{"compound": "Cu₃Ni", "space_group": "Pm3̄m", "method": "LAK", "remark": "doubtful: it includes the strain energy of another functional's geometry", "ΔE_mix vs. Fm3̄m Ni and Fm3̄m Cu [meV atom⁻¹]": 54.76}
{"compound": "ZrNbMo₂S₈", "space_group": "P3m1", "system": "point defect Fe_Mo (site 2 of 2), 1 in every 6 substituted", "method": "MACE-MPA-0 (machine-learned potential)", "remark": "doubtful: it includes the strain energy of another functional's geometry", "ΔE_sub [eV]": 2.4}
{"compound": "InTe", "space_group": "P6₃/mmc", "system": "atomically thin sheet, 1L", "method": "r²SCAN+D3(BJ)", "ionization potential (IP) [eV]": 5.7}
{"compound": "Mn", "space_group": "Fm-3m", "system": "(111) surface, 10.1 Å film", "method": "revPBE", "remark": "doubtful", "electronic density of states near the Fermi level (within about 0.2 eV) [states/eV per atom]": 1.245}
{"compound": "alpha-NaFeO2-type KBiS₂", "system": "(101̄0) slab, t_film = 6.0 Å", "method": "GGA-PBE", "vacuum work function [eV]": 3.0}
{"compound": "WMo", "space_group": "Cmmm", "system": "(010) surface, 9.0 Å film", "method": "GGA-PBEsol", "remark": "doubtful: it includes the strain energy of another functional's geometry", "specific surface energy [J m-2]": 3.5}
{"compound": "ordered Na₀.₅Li₀.₅AuGe", "space_group": "Imm2", "system": "point defect V_Au⁰, 24-atom supercell, elemental reference states", "method": "GGA-PBEsol", "ΔE_f [eV]": 1.3}
{"compound": "LaBa2TaO6", "space_group": "C2/m", "method": "MACE-MPA-0 (machine-learned potential)", "volume per atom [Å³ per atom]": 17}
{"compound": "PdGa5", "space_group": "I4/mcm", "method": "RPBE", "remark": "doubtful", "electronic density of states near the Fermi level (within about 0.4 eV) [states/eV per atom]": 0.238}
{"compound": "InGaO₃ II", "system": "(101̄0) slab, t_film = 11.5 Å", "method": "GGA-PBEsol", "CBM depth below vacuum [eV]": 5.0}
{"compound": "VO", "space_group": "I4/mmm", "method": "GGA-PBE", "remark": "doubtful", "electronic density of states near the Fermi level (within about 0.4 eV) [states/eV per atom]": 0.532}
{"compound": "face-centered cubic Rh", "method": "PBEsol+D3(BJ)-ATM", "Poisson's ratio ν_H in the Hill approximation": 0.253, "polycrystalline longitudinal sound velocity [km/s]": 6.619, "transverse acoustic velocity v_T in polycrystalline form [km/s]": 3.806, "elastic Debye temperature θ_D [K]": 531.7, "observed": "Poisson's ratio = 0.26 (fcc, 293 K), longitudinal speed of sound = 6 km/s (polycrystal), transverse speed of sound = 3.64 km/s, Debye temperature = 500 K (fcc, calorimetric, low-temperature limit)"}
{"compound": "La₃AgGeS₇", "space_group": "P6₃", "system": "point defect Ag_S⁰ (site 2 of 3), calculated in a cell of 24 atoms", "method": "GGA-PBE", "maximum displacement of a host atom from its unrelaxed position [angstrom]": 0.262}
{"compound": "AuLiGa", "space_group": "F4̄3m", "system": "(110) slab, t_film = 14.9 Å", "method": "GGA-PBEsol", "vacuum work function [eV]": 3.4}
{"compound": "GeC", "system": "point defect V_C⁰ in a sheet, calculated in a cell of 32 atoms", "method": "GFN1-xTB (tight binding)", "remark": "doubtful", "calculated largest E_g near the Fermi energy [eV]": 0.815}
{"compound": "MnFePdNi", "space_group": "P4mm", "system": "(110) slab, t_film = 3.8 Å", "method": "r²SCAN", "remark": "doubtful: it includes the strain energy of another functional's geometry", "specific surface energy [J m-2]": 1.9}